Calculated properties

According to WC, cubic Cs3CoF6 (Fm-3m) (remark: not the ground state) has a computed VBM–CBM gap of 0.00 eV.

When GaAlO3 (alloy, R-3c) is measured, the band gap is 6.45 eV (film, XPS energy-loss onset). At the LDA level, rhombohedral GaAlO3 (R-3) shows a computed minimum vertical band gap of 3.822 eV.

According to LDA, Pb3C2Ge (P3m1) has an E_f of 1.25 eV atom⁻¹.

According to PET-OMAD-S (machine-learned potential), tetragonal PbSnC2 (P-4m2) has a Voigt–Reuss–Hill shear modulus of 65.07 GPa, a Young's modulus E in the Hill approximation of 163.7 GPa, a C11 of 213.4 GPa, a C12 of 39.56 GPa, a C13 of 84.52 GPa and a C33 of 169.3 GPa.

At the MACE-MPA-0 (machine-learned potential) level, monoclinic Mg2HgIn2Pb (Pm) (remark: without LO-TO splitting) shows a highest Γ-point phonon frequency of 175 cm^-1.

According to PBEsol, tetragonal La2RuAl8 (P4/mmm) (remark: doubtful: it includes the strain energy of another functional's geometry) has an E_f of -0.39 eV atom⁻¹.

At the LDA level, rhombohedral SnSi3O8 (R3m) shows a cell volume per atom of 19.2 Å³/atom.

At the r2SCAN level, trigonal YScInN3 (P3m1) (ε_[0001] = -3%, uniaxial) shows a hole effective mass (harmonic mean over directions) of 0.615 mₑ.

At the LDA level, a 2D sheet of HfSSe (with the lattice vectors of PtSSe) shows an IP of 5.78 eV.

According to PBE, Pb2ZrHfO6 (P4/mmm) (at 3 GPa) has a lattice parameter a of 5.863 Å, a lattice constant c of 4.145 Å, a mass density of 9.092 g/cm3, an average nearest-neighbor distance of 2.240 Å, a d_min(Hf–first shell) of 2.065 Å and a longest Hf bond length in the first coordination shell of 2.072 Å.

At the r2SCAN level, trigonal PbC5 (P3m1) shows a DOS within ~0.2 eV of E_F of 0.147 states/eV per atom.

At the PBE level, defect chalcopyrite ZnIn2Se4 (+2% biaxial strain parallel to (001)) (remark: without LO-TO splitting) shows a highest Γ-point phonon frequency of 196 cm^-1.

At the GFN1-xTB (tight binding) level, cooperite (PtS) (+3% biaxial strain parallel to (100)) (remark: without LO-TO splitting) shows a highest Γ-point phonon frequency of 352 cm^-1.

At the PBEsol level, rutile SnO2 (P42/mnm) (+0.75% biaxial strain parallel to (110)) shows a hole effective mass (harmonic mean over directions) of 1.405 mₑ, an E(ε) − E(0) of 1.913 meV per atom and a mean in-plane stress σ_∥ (positive = tensile) of 3.665 GPa.

At the PBEsol level, Ba3HfSn2O9 (P4/mmm) (+0.5% uniaxial strain along [110]) shows a cell volume per atom of 14.1 Å³/atom.

According to LDA, W3Ge2Si4 (Cm) (+1.5% biaxial strain in the (100) plane) has a computed VBM–CBM gap of 0.00 eV.

At the MACE-MPA-0 (machine-learned potential) level, hexagonal CdZnO2 (P-6m2) shows a Voigt–Reuss–Hill shear modulus of 21.88 GPa, a Young's modulus E in the Hill approximation of 61.77 GPa, a C11 of 141.6 GPa, a C12 of 123.9 GPa, a C13 of 93.31 GPa and a C33 of 150.0 GPa.

At the r2SCAN level, Sc2Ge2Se5 (P-3m1) shows an electron band mass of 0.29 mₑ.

According to revPBE+D3(BJ), rhombohedral LuInGa2O6 (R3) has a computed minimum vertical band gap of 2.667 eV.

According to PBEsol, trigonal Cd2Hg3ZnTe6 (P3m1) (ordered, space group P3m1, 30% unlike pairs) has a ΔE relative to the P3m1 ordered structure (20% unlike pairs) of 0.437 meV per atom.

According to LDA, LaNdB8C4 (I4/mmm) (remark: not the ground state) has a lattice parameter a of 5.844 Å, a lattice constant c of 7.370 Å, a mass density of 5.511 g/cm3 and an average nearest-neighbor distance of 1.748 Å.

According to PBE+U, monoclinic Bi3Mn2FeO9 (C2/m) has a cell volume per atom of 12.7 Å³/atom.

At the r²SCAN+D3(BJ) level, orthorhombic Mo3VSe8 (Pmm2) shows a cell volume per atom of 20.3 Å³/atom.

At the HSE06 level, a 2D sheet of LiGaSSe (with the lattice vectors of InGaSSe) (remark: doubtful) shows an electron affinity of 5.39 eV.